First-principles data

copper(I) perrhenate (space group P2/c, No. 13) / r2SCAN+rVV10 / formation enthalpy: -1.47 eV atom⁻¹
copper zinc scandium sulfide (CuZn$_{2}$ScS$_{4}$) (space group P3m1, No. 156) / r2SCAN meta-GGA / formation enthalpy: -1.23 eV atom⁻¹
molybdenum trioxide (space group Ima2, No. 46) / r2SCAN+rVV10 / formation enthalpy: -2.07 eV atom⁻¹; vs measured: MoO3 (Pnma): formation enthalpy -745.3 kJ/mol (298 K, Kubaschewski thermochemical tables)
CaTaAs$_{2}$F$_{13}$ (space group P1, No. 1) / r2SCAN meta-GGA / formation enthalpy: -3.02 eV atom⁻¹
strontium iron titanium oxide (Sr$_{2}$FeTiO$_{6}$) (space group Fm$\bar{3}$m, No. 225) / r2SCAN+U / formation enthalpy: -2.81 eV atom⁻¹
zinc beryllium telluride (Zn$_{3}$Be$_{2}$Te$_{5}$) (space group Imm2, No. 44) / HSE06 hybrid DFT / formation enthalpy: -0.56 eV atom⁻¹
hafnium nitride bromide (space group Pmmn, No. 59) / r2SCAN+D4 / formation enthalpy: -1.94 eV atom⁻¹
TbCo2Ge2 (space group I4/mmm, tetragonal) / DFT-LDA / formation enthalpy: -0.72 eV atom⁻¹